Computed values

When AlPO4 (P21) is calculated with MACE-MPA-0 (machine-learned potential), the volume is 16.4 Å³ per atom. In the lab, AlPO4 (P3121) shows a volume of 12.89 Å³/atom (diffraction).
We ran PET-OMAD-S+D3(BJ) (machine-learned potential) on K4AgAuAs2 (C2/m, no. 12) and found that its volume is 26.4 Å³ per atom.
When NbV (Cmmm, no. 65) is calculated with MACE-MPA-0 (machine-learned potential), the volume is 15.9 Å³ per atom.
When HfTi2CN2 (I4mm, no. 107) is calculated with PBE, the volume is 10.6 Å³ per atom.
When B3 aluminum phosphide is calculated with SevenNet-l3i5 (machine-learned potential), the volume is 20.8 Å³ per atom.
When MnFeP2S6 (C2, no. 5) is calculated with rev-vdW-DF2, the volume is 19.0 Å³ per atom.
When Sn2GeSeTe2 (P3m1, no. 156) is calculated with PET-MAD-S 1.6 (machine-learned potential), the volume is 29.9 Å³ per atom.
When MgSiO3 (magnesium metasilicate) (C2/m, no. 12) is calculated with PBEsol, the volume is 10.0 Å³ per atom. When MgSiO3 (Pbca) is measured, the volume is 10.42 Å³/atom (diffraction).